Cu2BeO3 (I-4m2) (temperature: 300) was studied in Boltzmann equation in PET-OMat, on a structure that the potential relaxed and DFT didn't, where its ratio of coherences' conductivity κ_C to total lattice thermal conductivity at 300 K (Boltzmann equation, machine-learned force field) equals 1.00 %, its four-phonon scattering rate normalized to the total rate for heat-carrying phonons at 300 K (BTE with MLP force constants) equals 7.0 %, its phonon mean free path at 50% cumulative lattice thermal conductivity at 300 K (BTE, machine-learning potential) equals 73.5 nm, its aa component of the lattice thermal conductivity tensor at 300 K (phonon Boltzmann equation, ML interatomic potential) equals 33.62 W/mK, its BTE-calculated LTC along the b axis at 300 K using a machine-learning force field (MLFF) equals 33.62 W/mK and its κ_ph ∥ c (300 K, BTE, ML potential) equals 21.16 W/mK.

Within Boltzmann equation in PET-MAD, on a structure that the potential relaxed and DFT didn't, SrPo (P63/mmc) (temperature: 300) is found to have a ratio of coherences' conductivity κ_C to total lattice thermal conductivity at 300 K (Boltzmann equation, machine-learned force field) of 4.64 %, a four-phonon scattering rate normalized to the total rate for heat-carrying phonons at 300 K (BTE with MLP force constants) of 9.1 %, a phonon mean free path at 50% cumulative lattice thermal conductivity at 300 K (BTE, machine-learning potential) of 23.6 nm, an aa component of the lattice thermal conductivity tensor at 300 K (phonon Boltzmann equation, ML interatomic potential) of 2.60 W/mK, a BTE-calculated LTC along the b axis at 300 K using a machine-learning force field (MLFF) of 2.60 W/mK and a κ_ph ∥ c (300 K, BTE, ML potential) of 2.88 W/mK.

Os8Al4Ge3Si6 (C2/c) (temperature: 300) was studied in Boltzmann equation in PET-MAD, on a structure that the potential relaxed and DFT didn't, where its ratio of coherences' conductivity κ_C to total lattice thermal conductivity at 300 K (Boltzmann equation, machine-learned force field) equals 20.50 %, its four-phonon scattering rate normalized to the total rate for heat-carrying phonons at 300 K (BTE with MLP force constants) equals 8.4 %, its phonon mean free path at 50% cumulative lattice thermal conductivity at 300 K (BTE, machine-learning potential) equals 13.5 nm, its aa component of the lattice thermal conductivity tensor at 300 K (phonon Boltzmann equation, ML interatomic potential) equals 2.15 W/mK, its BTE-calculated LTC along the b axis at 300 K using a machine-learning force field (MLFF) equals 2.48 W/mK and its κ_ph ∥ c (300 K, BTE, ML potential) equals 1.99 W/mK.

Within Boltzmann equation in PET-MAD, on a structure that the potential relaxed and DFT didn't, Be2Si5N8 (P-42m) (temperature: 300) is found to have a ratio of coherences' conductivity κ_C to total lattice thermal conductivity at 300 K (Boltzmann equation, machine-learned force field) of 0.18 %, a four-phonon scattering rate normalized to the total rate for heat-carrying phonons at 300 K (BTE with MLP force constants) of 1.5 %, a phonon mean free path at 50% cumulative lattice thermal conductivity at 300 K (BTE, machine-learning potential) of 188.6 nm, an aa component of the lattice thermal conductivity tensor at 300 K (phonon Boltzmann equation, ML interatomic potential) of 163.50 W/mK, a BTE-calculated LTC along the b axis at 300 K using a machine-learning force field (MLFF) of 163.50 W/mK and a κ_ph ∥ c (300 K, BTE, ML potential) of 118.28 W/mK.

Within Boltzmann equation in PET-MAD, on a structure that the potential relaxed and DFT didn't, LuZnHfN3 (R3m) (temperature: 300) is found to have a ratio of coherences' conductivity κ_C to total lattice thermal conductivity at 300 K (Boltzmann equation, machine-learned force field) of 2.00 %, a four-phonon scattering rate normalized to the total rate for heat-carrying phonons at 300 K (BTE with MLP force constants) of 8.0 %, a phonon mean free path at 50% cumulative lattice thermal conductivity at 300 K (BTE, machine-learning potential) of 47.3 nm, an aa component of the lattice thermal conductivity tensor at 300 K (phonon Boltzmann equation, ML interatomic potential) of 11.99 W/mK, a BTE-calculated LTC along the b axis at 300 K using a machine-learning force field (MLFF) of 11.99 W/mK and a κ_ph ∥ c (300 K, BTE, ML potential) of 9.87 W/mK.

MgAlSbTe (R3m) (temperature: 300) was studied in Boltzmann equation in PET-MAD, on a structure that the potential relaxed and DFT didn't, where its ratio of coherences' conductivity κ_C to total lattice thermal conductivity at 300 K (Boltzmann equation, machine-learned force field) equals 0.23 %, its four-phonon scattering rate normalized to the total rate for heat-carrying phonons at 300 K (BTE with MLP force constants) equals 19.6 %, its phonon mean free path at 50% cumulative lattice thermal conductivity at 300 K (BTE, machine-learning potential) equals 112.5 nm, its aa component of the lattice thermal conductivity tensor at 300 K (phonon Boltzmann equation, ML interatomic potential) equals 21.11 W/mK, its BTE-calculated LTC along the b axis at 300 K using a machine-learning force field (MLFF) equals 21.11 W/mK and its κ_ph ∥ c (300 K, BTE, ML potential) equals 14.66 W/mK.

SrCu2O2 (I41/amd) (temperature: 300) was studied in Boltzmann equation in PET-MAD, on a structure that the potential relaxed and DFT didn't, where its ratio of coherences' conductivity κ_C to total lattice thermal conductivity at 300 K (Boltzmann equation, machine-learned force field) equals 14.75 %, its four-phonon scattering rate normalized to the total rate for heat-carrying phonons at 300 K (BTE with MLP force constants) equals 18.0 %, its phonon mean free path at 50% cumulative lattice thermal conductivity at 300 K (BTE, machine-learning potential) equals 7.8 nm, its aa component of the lattice thermal conductivity tensor at 300 K (phonon Boltzmann equation, ML interatomic potential) equals 2.15 W/mK, its BTE-calculated LTC along the b axis at 300 K using a machine-learning force field (MLFF) equals 2.15 W/mK and its κ_ph ∥ c (300 K, BTE, ML potential) equals 2.49 W/mK.

Within Boltzmann equation in PET-OMat, on a structure that the potential relaxed and DFT didn't, RbNaScMoO4 (R3m) (temperature: 300) is found to have a ratio of coherences' conductivity κ_C to total lattice thermal conductivity at 300 K (Boltzmann equation, machine-learned force field) of 4.25 %, a four-phonon scattering rate normalized to the total rate for heat-carrying phonons at 300 K (BTE with MLP force constants) of 11.4 %, a phonon mean free path at 50% cumulative lattice thermal conductivity at 300 K (BTE, machine-learning potential) of 12.1 nm, an aa component of the lattice thermal conductivity tensor at 300 K (phonon Boltzmann equation, ML interatomic potential) of 8.32 W/mK, a BTE-calculated LTC along the b axis at 300 K using a machine-learning force field (MLFF) of 8.32 W/mK and a κ_ph ∥ c (300 K, BTE, ML potential) of 2.55 W/mK.

Within Boltzmann equation in PET-MAD, on a structure that the potential relaxed and DFT didn't, Ga3AlN4 (Pmn21) (temperature: 300) is found to have a ratio of coherences' conductivity κ_C to total lattice thermal conductivity at 300 K (Boltzmann equation, machine-learned force field) of 0.15 %, a four-phonon scattering rate normalized to the total rate for heat-carrying phonons at 300 K (BTE with MLP force constants) of 2.9 %, a phonon mean free path at 50% cumulative lattice thermal conductivity at 300 K (BTE, machine-learning potential) of 569.9 nm, an aa component of the lattice thermal conductivity tensor at 300 K (phonon Boltzmann equation, ML interatomic potential) of 117.81 W/mK, a BTE-calculated LTC along the b axis at 300 K using a machine-learning force field (MLFF) of 122.90 W/mK and a κ_ph ∥ c (300 K, BTE, ML potential) of 126.99 W/mK.

Cu2MgZrO4 (P2/m) (temperature: 300) was studied in Boltzmann equation in PET-MAD, on a structure that the potential relaxed and DFT didn't, where its ratio of coherences' conductivity κ_C to total lattice thermal conductivity at 300 K (Boltzmann equation, machine-learned force field) equals 4.00 %, its four-phonon scattering rate normalized to the total rate for heat-carrying phonons at 300 K (BTE with MLP force constants) equals 14.0 %, its phonon mean free path at 50% cumulative lattice thermal conductivity at 300 K (BTE, machine-learning potential) equals 18.6 nm, its aa component of the lattice thermal conductivity tensor at 300 K (phonon Boltzmann equation, ML interatomic potential) equals 4.69 W/mK, its BTE-calculated LTC along the b axis at 300 K using a machine-learning force field (MLFF) equals 6.62 W/mK and its κ_ph ∥ c (300 K, BTE, ML potential) equals 10.00 W/mK.

Within Boltzmann equation in PET-MAD, on a structure that the potential relaxed and DFT didn't, GaGe2Si4As (Pmm2) (temperature: 300) is found to have a ratio of coherences' conductivity κ_C to total lattice thermal conductivity at 300 K (Boltzmann equation, machine-learned force field) of 0.24 %, a four-phonon scattering rate normalized to the total rate for heat-carrying phonons at 300 K (BTE with MLP force constants) of 6.7 %, a phonon mean free path at 50% cumulative lattice thermal conductivity at 300 K (BTE, machine-learning potential) of 295.1 nm, an aa component of the lattice thermal conductivity tensor at 300 K (phonon Boltzmann equation, ML interatomic potential) of 56.53 W/mK, a BTE-calculated LTC along the b axis at 300 K using a machine-learning force field (MLFF) of 51.56 W/mK and a κ_ph ∥ c (300 K, BTE, ML potential) of 41.88 W/mK.

Within Boltzmann equation in PET-MAD, on a structure that the potential relaxed and DFT didn't, yttrium disulfide (P21/c) (temperature: 300) is found to have a ratio of coherences' conductivity κ_C to total lattice thermal conductivity at 300 K (Boltzmann equation, machine-learned force field) of 7.24 %, a four-phonon scattering rate normalized to the total rate for heat-carrying phonons at 300 K (BTE with MLP force constants) of 6.7 %, a phonon mean free path at 50% cumulative lattice thermal conductivity at 300 K (BTE, machine-learning potential) of 11.4 nm, an aa component of the lattice thermal conductivity tensor at 300 K (phonon Boltzmann equation, ML interatomic potential) of 2.62 W/mK, a BTE-calculated LTC along the b axis at 300 K using a machine-learning force field (MLFF) of 3.29 W/mK and a κ_ph ∥ c (300 K, BTE, ML potential) of 2.73 W/mK.

Mg3Nb6O11 (P-3m1) (temperature: 300, grain: 50) was studied in Boltzmann equation in PET-MAD, on a structure that the potential relaxed and DFT didn't, where its ratio of coherences' conductivity κ_C to total lattice thermal conductivity at 300 K (Boltzmann equation, machine-learned force field) equals 2.17 %, its four-phonon scattering rate normalized to the total rate for heat-carrying phonons at 300 K (BTE with MLP force constants) equals 3.0 %, its phonon mean free path at 50% cumulative lattice thermal conductivity at 300 K (BTE, machine-learning potential) equals 74.9 nm, its aa component of the lattice thermal conductivity tensor at 300 K (phonon Boltzmann equation, ML interatomic potential) equals 12.85 W/mK, its BTE-calculated LTC along the b axis at 300 K using a machine-learning force field (MLFF) equals 12.85 W/mK and its κ_ph ∥ c (300 K, BTE, ML potential) equals 11.30 W/mK.

Within Boltzmann equation in PET-OMat, on a structure that the potential relaxed and DFT didn't, Ag2BiNi2V2AsO12 (I41/acd) (temperature: 300) is found to have a ratio of coherences' conductivity κ_C to total lattice thermal conductivity at 300 K (Boltzmann equation, machine-learned force field) of 59.00 %, a four-phonon scattering rate normalized to the total rate for heat-carrying phonons at 300 K (BTE with MLP force constants) of 13.0 %, a phonon mean free path at 50% cumulative lattice thermal conductivity at 300 K (BTE, machine-learning potential) of 6.5 nm, an aa component of the lattice thermal conductivity tensor at 300 K (phonon Boltzmann equation, ML interatomic potential) of 1.05 W/mK, a BTE-calculated LTC along the b axis at 300 K using a machine-learning force field (MLFF) of 1.05 W/mK and a κ_ph ∥ c (300 K, BTE, ML potential) of 0.93 W/mK.

Ge2ON2 (Cmc21) (temperature: 300) was studied in Boltzmann equation in PET-MAD, on a structure that the potential relaxed and DFT didn't, where its ratio of coherences' conductivity κ_C to total lattice thermal conductivity at 300 K (Boltzmann equation, machine-learned force field) equals 0.00 %, its four-phonon scattering rate normalized to the total rate for heat-carrying phonons at 300 K (BTE with MLP force constants) equals 7.0 %, its phonon mean free path at 50% cumulative lattice thermal conductivity at 300 K (BTE, machine-learning potential) equals 189.1 nm, its aa component of the lattice thermal conductivity tensor at 300 K (phonon Boltzmann equation, ML interatomic potential) equals 32.13 W/mK, its BTE-calculated LTC along the b axis at 300 K using a machine-learning force field (MLFF) equals 43.66 W/mK and its κ_ph ∥ c (300 K, BTE, ML potential) equals 44.23 W/mK.

ZnIn2SnP4 (P-42m) (temperature: 300) was studied in Boltzmann equation in PET-MAD, on a structure that the potential relaxed and DFT didn't, where its ratio of coherences' conductivity κ_C to total lattice thermal conductivity at 300 K (Boltzmann equation, machine-learned force field) equals 0.12 %, its four-phonon scattering rate normalized to the total rate for heat-carrying phonons at 300 K (BTE with MLP force constants) equals 20.9 %, its phonon mean free path at 50% cumulative lattice thermal conductivity at 300 K (BTE, machine-learning potential) equals 395.7 nm, its aa component of the lattice thermal conductivity tensor at 300 K (phonon Boltzmann equation, ML interatomic potential) equals 40.44 W/mK, its BTE-calculated LTC along the b axis at 300 K using a machine-learning force field (MLFF) equals 40.44 W/mK and its κ_ph ∥ c (300 K, BTE, ML potential) equals 42.53 W/mK.

Within Boltzmann equation in PET-MAD, on a structure that the potential relaxed and DFT didn't, CdIn2SiN4 (I-42m) (temperature: 300, grain: 20) is found to have a ratio of coherences' conductivity κ_C to total lattice thermal conductivity at 300 K (Boltzmann equation, machine-learned force field) of 0.00 %, a four-phonon scattering rate normalized to the total rate for heat-carrying phonons at 300 K (BTE with MLP force constants) of 6.0 %, a phonon mean free path at 50% cumulative lattice thermal conductivity at 300 K (BTE, machine-learning potential) of 272.9 nm, an aa component of the lattice thermal conductivity tensor at 300 K (phonon Boltzmann equation, ML interatomic potential) of 29.56 W/mK, a BTE-calculated LTC along the b axis at 300 K using a machine-learning force field (MLFF) of 29.56 W/mK and a κ_ph ∥ c (300 K, BTE, ML potential) of 24.07 W/mK.

Within Boltzmann equation in PET-MAD, on a structure that the potential relaxed and DFT didn't, MgO (Fm-3m) (temperature: 300, grain: 20) is found to have a ratio of coherences' conductivity κ_C to total lattice thermal conductivity at 300 K (Boltzmann equation, machine-learned force field) of 0.00 %, a four-phonon scattering rate normalized to the total rate for heat-carrying phonons at 300 K (BTE with MLP force constants) of 10.0 %, a phonon mean free path at 50% cumulative lattice thermal conductivity at 300 K (BTE, machine-learning potential) of 33.7 nm, an aa component of the lattice thermal conductivity tensor at 300 K (phonon Boltzmann equation, ML interatomic potential) of 53.26 W/mK, a BTE-calculated LTC along the b axis at 300 K using a machine-learning force field (MLFF) of 53.26 W/mK and a κ_ph ∥ c (300 K, BTE, ML potential) of 53.26 W/mK. Experiment gives MgO (Fm-3m) a thermal conductivity of 34.3 W/(m K) (298 K) and a thermal conductivity of 42 W/(m K) (ceramic, 293 K, commercial material).

Within Boltzmann equation in PET-MAD, on a structure that the potential relaxed and DFT didn't, Bi3SbO7 (P-1) (temperature: 300) is found to have a ratio of coherences' conductivity κ_C to total lattice thermal conductivity at 300 K (Boltzmann equation, machine-learned force field) of 37.48 %, a four-phonon scattering rate normalized to the total rate for heat-carrying phonons at 300 K (BTE with MLP force constants) of 17.0 %, a phonon mean free path at 50% cumulative lattice thermal conductivity at 300 K (BTE, machine-learning potential) of 3.9 nm, an aa component of the lattice thermal conductivity tensor at 300 K (phonon Boltzmann equation, ML interatomic potential) of 1.19 W/mK, a BTE-calculated LTC along the b axis at 300 K using a machine-learning force field (MLFF) of 1.02 W/mK and a κ_ph ∥ c (300 K, BTE, ML potential) of 1.77 W/mK.

calcium oxide (Fm-3m) (temperature: 300, grain: 20) was studied in Boltzmann equation in PET-MAD, on a structure that the potential relaxed and DFT didn't, where its ratio of coherences' conductivity κ_C to total lattice thermal conductivity at 300 K (Boltzmann equation, machine-learned force field) equals 0.52 %, its four-phonon scattering rate normalized to the total rate for heat-carrying phonons at 300 K (BTE with MLP force constants) equals 11.1 %, its phonon mean free path at 50% cumulative lattice thermal conductivity at 300 K (BTE, machine-learning potential) equals 29.1 nm, its aa component of the lattice thermal conductivity tensor at 300 K (phonon Boltzmann equation, ML interatomic potential) equals 26.12 W/mK, its BTE-calculated LTC along the b axis at 300 K using a machine-learning force field (MLFF) equals 26.12 W/mK and its κ_ph ∥ c (300 K, BTE, ML potential) equals 26.12 W/mK. Measurements on CaO (rock salt, Fm-3m) find a thermal conductivity of 29 W/(m K) (293 K).

Au2InGaTe4 (I222) (temperature: 300) was studied in Boltzmann equation in PET-MAD, on a structure that the potential relaxed and DFT didn't, where its ratio of coherences' conductivity κ_C to total lattice thermal conductivity at 300 K (Boltzmann equation, machine-learned force field) equals 5.34 %, its four-phonon scattering rate normalized to the total rate for heat-carrying phonons at 300 K (BTE with MLP force constants) equals 15.8 %, its phonon mean free path at 50% cumulative lattice thermal conductivity at 300 K (BTE, machine-learning potential) equals 26.2 nm, its aa component of the lattice thermal conductivity tensor at 300 K (phonon Boltzmann equation, ML interatomic potential) equals 1.60 W/mK, its BTE-calculated LTC along the b axis at 300 K using a machine-learning force field (MLFF) equals 0.31 W/mK and its κ_ph ∥ c (300 K, BTE, ML potential) equals 1.30 W/mK.

MgV2O6 (C2/m) (temperature: 300) was studied in Boltzmann equation in PET-MAD, on a structure that the potential relaxed and DFT didn't, where its ratio of coherences' conductivity κ_C to total lattice thermal conductivity at 300 K (Boltzmann equation, machine-learned force field) equals 12.40 %, its four-phonon scattering rate normalized to the total rate for heat-carrying phonons at 300 K (BTE with MLP force constants) equals 8.9 %, its phonon mean free path at 50% cumulative lattice thermal conductivity at 300 K (BTE, machine-learning potential) equals 4.9 nm, its aa component of the lattice thermal conductivity tensor at 300 K (phonon Boltzmann equation, ML interatomic potential) equals 4.10 W/mK, its BTE-calculated LTC along the b axis at 300 K using a machine-learning force field (MLFF) equals 6.19 W/mK and its κ_ph ∥ c (300 K, BTE, ML potential) equals 3.78 W/mK.

Within Boltzmann equation in PET-MAD, on a structure that the potential relaxed and DFT didn't, AlAsO4 (Cmmm) (temperature: 300, grain: 20) is found to have a ratio of coherences' conductivity κ_C to total lattice thermal conductivity at 300 K (Boltzmann equation, machine-learned force field) of 0.66 %, a four-phonon scattering rate normalized to the total rate for heat-carrying phonons at 300 K (BTE with MLP force constants) of 2.9 %, a phonon mean free path at 50% cumulative lattice thermal conductivity at 300 K (BTE, machine-learning potential) of 65.0 nm, an aa component of the lattice thermal conductivity tensor at 300 K (phonon Boltzmann equation, ML interatomic potential) of 24.57 W/mK, a BTE-calculated LTC along the b axis at 300 K using a machine-learning force field (MLFF) of 47.95 W/mK and a κ_ph ∥ c (300 K, BTE, ML potential) of 63.06 W/mK.

LiPtAsO5 (P-1) (temperature: 300) was studied in Boltzmann equation in PET-MAD, on a structure that the potential relaxed and DFT didn't, where its ratio of coherences' conductivity κ_C to total lattice thermal conductivity at 300 K (Boltzmann equation, machine-learned force field) equals 1.03 %, its four-phonon scattering rate normalized to the total rate for heat-carrying phonons at 300 K (BTE with MLP force constants) equals 3.4 %, its phonon mean free path at 50% cumulative lattice thermal conductivity at 300 K (BTE, machine-learning potential) equals 96.4 nm, its aa component of the lattice thermal conductivity tensor at 300 K (phonon Boltzmann equation, ML interatomic potential) equals 44.18 W/mK, its BTE-calculated LTC along the b axis at 300 K using a machine-learning force field (MLFF) equals 29.40 W/mK and its κ_ph ∥ c (300 K, BTE, ML potential) equals 20.55 W/mK.

dicalcium ferrite (Pnma) (temperature: 300) was studied in Boltzmann equation in PET-OMat, on a structure that the potential relaxed and DFT didn't, where its ratio of coherences' conductivity κ_C to total lattice thermal conductivity at 300 K (Boltzmann equation, machine-learned force field) equals 20.71 %, its four-phonon scattering rate normalized to the total rate for heat-carrying phonons at 300 K (BTE with MLP force constants) equals 6.6 %, its phonon mean free path at 50% cumulative lattice thermal conductivity at 300 K (BTE, machine-learning potential) equals 20.0 nm, its aa component of the lattice thermal conductivity tensor at 300 K (phonon Boltzmann equation, ML interatomic potential) equals 2.98 W/mK, its BTE-calculated LTC along the b axis at 300 K using a machine-learning force field (MLFF) equals 3.92 W/mK and its κ_ph ∥ c (300 K, BTE, ML potential) equals 3.43 W/mK.

Within Boltzmann equation in PET-MAD, on a structure that the potential relaxed and DFT didn't, yttrium orthovanadate (I41/amd) (temperature: 300) is found to have a ratio of coherences' conductivity κ_C to total lattice thermal conductivity at 300 K (Boltzmann equation, machine-learned force field) of 4.36 %, a four-phonon scattering rate normalized to the total rate for heat-carrying phonons at 300 K (BTE with MLP force constants) of 9.3 %, a phonon mean free path at 50% cumulative lattice thermal conductivity at 300 K (BTE, machine-learning potential) of 22.3 nm, an aa component of the lattice thermal conductivity tensor at 300 K (phonon Boltzmann equation, ML interatomic potential) of 7.35 W/mK, a BTE-calculated LTC along the b axis at 300 K using a machine-learning force field (MLFF) of 7.35 W/mK and a κ_ph ∥ c (300 K, BTE, ML potential) of 12.93 W/mK. When it is measured, the thermal conductivity is 8.9 W/(m K) (in the basal plane, 295 K, quasi-one-dimensional flash method) and the thermal conductivity is 9.5 W/(m K) (single crystal, along c, undoped, approximate literature average).

BiInGe2Te6 (R3) (temperature: 300) was studied in Boltzmann equation in PET-MAD, on a structure that the potential relaxed and DFT didn't, where its ratio of coherences' conductivity κ_C to total lattice thermal conductivity at 300 K (Boltzmann equation, machine-learned force field) equals 5.00 %, its four-phonon scattering rate normalized to the total rate for heat-carrying phonons at 300 K (BTE with MLP force constants) equals 7.0 %, its phonon mean free path at 50% cumulative lattice thermal conductivity at 300 K (BTE, machine-learning potential) equals 46.6 nm, its aa component of the lattice thermal conductivity tensor at 300 K (phonon Boltzmann equation, ML interatomic potential) equals 2.43 W/mK, its BTE-calculated LTC along the b axis at 300 K using a machine-learning force field (MLFF) equals 2.43 W/mK and its κ_ph ∥ c (300 K, BTE, ML potential) equals 0.69 W/mK.

RbIrO2 (P63/mmc) (temperature: 300) was studied in Boltzmann equation in PET-MAD, on a structure that the potential relaxed and DFT didn't, where its ratio of coherences' conductivity κ_C to total lattice thermal conductivity at 300 K (Boltzmann equation, machine-learned force field) equals 0.35 %, its four-phonon scattering rate normalized to the total rate for heat-carrying phonons at 300 K (BTE with MLP force constants) equals 14.8 %, its phonon mean free path at 50% cumulative lattice thermal conductivity at 300 K (BTE, machine-learning potential) equals 81.2 nm, its aa component of the lattice thermal conductivity tensor at 300 K (phonon Boltzmann equation, ML interatomic potential) equals 62.63 W/mK, its BTE-calculated LTC along the b axis at 300 K using a machine-learning force field (MLFF) equals 62.63 W/mK and its κ_ph ∥ c (300 K, BTE, ML potential) equals 8.60 W/mK.

LiAlSiTe4 (Pm) (temperature: 300) was studied in Boltzmann equation in PET-MAD, on a structure that the potential relaxed and DFT didn't, where its ratio of coherences' conductivity κ_C to total lattice thermal conductivity at 300 K (Boltzmann equation, machine-learned force field) equals 1.00 %, its four-phonon scattering rate normalized to the total rate for heat-carrying phonons at 300 K (BTE with MLP force constants) equals 10.0 %, its phonon mean free path at 50% cumulative lattice thermal conductivity at 300 K (BTE, machine-learning potential) equals 34.9 nm, its aa component of the lattice thermal conductivity tensor at 300 K (phonon Boltzmann equation, ML interatomic potential) equals 6.89 W/mK, its BTE-calculated LTC along the b axis at 300 K using a machine-learning force field (MLFF) equals 10.49 W/mK and its κ_ph ∥ c (300 K, BTE, ML potential) equals 1.65 W/mK.

LiMgAlF6 (P312) (temperature: 300) was studied in Boltzmann equation in PET-MAD, on a structure that the potential relaxed and DFT didn't, where its ratio of coherences' conductivity κ_C to total lattice thermal conductivity at 300 K (Boltzmann equation, machine-learned force field) equals 6.00 %, its four-phonon scattering rate normalized to the total rate for heat-carrying phonons at 300 K (BTE with MLP force constants) equals 5.0 %, its phonon mean free path at 50% cumulative lattice thermal conductivity at 300 K (BTE, machine-learning potential) equals 17.8 nm, its aa component of the lattice thermal conductivity tensor at 300 K (phonon Boltzmann equation, ML interatomic potential) equals 8.04 W/mK, its BTE-calculated LTC along the b axis at 300 K using a machine-learning force field (MLFF) equals 8.04 W/mK and its κ_ph ∥ c (300 K, BTE, ML potential) equals 8.40 W/mK.

Within Boltzmann equation in PET-MAD, on a structure that the potential relaxed and DFT didn't, AlGePN4 (I212121) (temperature: 300) is found to have a ratio of coherences' conductivity κ_C to total lattice thermal conductivity at 300 K (Boltzmann equation, machine-learned force field) of 0.33 %, a four-phonon scattering rate normalized to the total rate for heat-carrying phonons at 300 K (BTE with MLP force constants) of 1.3 %, a phonon mean free path at 50% cumulative lattice thermal conductivity at 300 K (BTE, machine-learning potential) of 248.3 nm, an aa component of the lattice thermal conductivity tensor at 300 K (phonon Boltzmann equation, ML interatomic potential) of 60.75 W/mK, a BTE-calculated LTC along the b axis at 300 K using a machine-learning force field (MLFF) of 64.79 W/mK and a κ_ph ∥ c (300 K, BTE, ML potential) of 67.33 W/mK.

Within Boltzmann equation in PET-MAD, on a structure that the potential relaxed and DFT didn't, Ba3SrAlAsO8 (Pc) (temperature: 300) is found to have a ratio of coherences' conductivity κ_C to total lattice thermal conductivity at 300 K (Boltzmann equation, machine-learned force field) of 37.29 %, a four-phonon scattering rate normalized to the total rate for heat-carrying phonons at 300 K (BTE with MLP force constants) of 12.1 %, a phonon mean free path at 50% cumulative lattice thermal conductivity at 300 K (BTE, machine-learning potential) of 8.5 nm, an aa component of the lattice thermal conductivity tensor at 300 K (phonon Boltzmann equation, ML interatomic potential) of 0.91 W/mK, a BTE-calculated LTC along the b axis at 300 K using a machine-learning force field (MLFF) of 1.14 W/mK and a κ_ph ∥ c (300 K, BTE, ML potential) of 0.83 W/mK.